According to r²SCAN, Co10RuB3 in Fm-3m, cubic has a shear modulus of 102 GPa and a modulus of elasticity in tension of 268 GPa. According to r²SCAN, CePd2GaSi in P4/nmm, tetragonal has a shear modulus of 39 GPa and a modulus of elasticity in tension of 106 GPa. According to r²SCAN, BaPdIn3 in Cmcm, orthorhombic has a shear modulus of 23 GPa and a modulus of elasticity in tension of 60 GPa. At the r²SCAN level, NaCl-type stannous sulfide shows a shear modulus of 33.4 GPa and a modulus of elasticity in tension of 84 GPa. Experiment gives SnS (Pnma) a shear modulus of 23.11 GPa (polycrystal, 97% dense, ultrasonic speeds) and a Young's modulus of 39.6 GPa (ultrasonic pulse echo). According to r²SCAN, LaNi4Ga in P-6m2, hexagonal has a shear modulus of 57 GPa and a modulus of elasticity in tension of 150 GPa. According to r2SCAN+rVV10, Ba2AgO2Cl in R-3m, rhombohedral has a shear modulus of 14 GPa and a modulus of elasticity in tension of 38 GPa. According to r²SCAN, TiGeF6 in Fm-3m, cubic has a shear modulus of 19 GPa and a modulus of elasticity in tension of 51 GPa. According to r²SCAN, La2NF in R-3m, rhombohedral has a shear modulus of 48 GPa and a modulus of elasticity in tension of 123 GPa. At the r²SCAN level, Hf2ZrB6 in P6/mmm, hexagonal shows a shear modulus of 249 GPa and a modulus of elasticity in tension of 561 GPa. According to r²SCAN, Na2Sn(BO3)2 in R-3, rhombohedral has a shear modulus of 51 GPa and a modulus of elasticity in tension of 129 GPa. According to r²SCAN, BaVO3 in Pm-3m has a shear modulus of 109 GPa and a modulus of elasticity in tension of 274 GPa. At the r²SCAN level, Ba2CaOsO6 in Fm-3m shows a shear modulus of 62 GPa and a modulus of elasticity in tension of 159 GPa. At the r2SCAN+rVV10 level, MgCd2O3 in Imm2, orthorhombic shows a shear modulus of 23 GPa and a modulus of elasticity in tension of 65 GPa. According to r²SCAN, double perovskite Sr2YOsO6 has a shear modulus of 73 GPa and a modulus of elasticity in tension of 189 GPa. According to r2SCAN+rVV10, AgCdGaTe3 in Cm, monoclinic has a shear modulus of 15 GPa and a modulus of elasticity in tension of 41 GPa. At the r²SCAN level, TiMn3 in Cm, monoclinic shows a shear modulus of 85 GPa and a modulus of elasticity in tension of 184 GPa.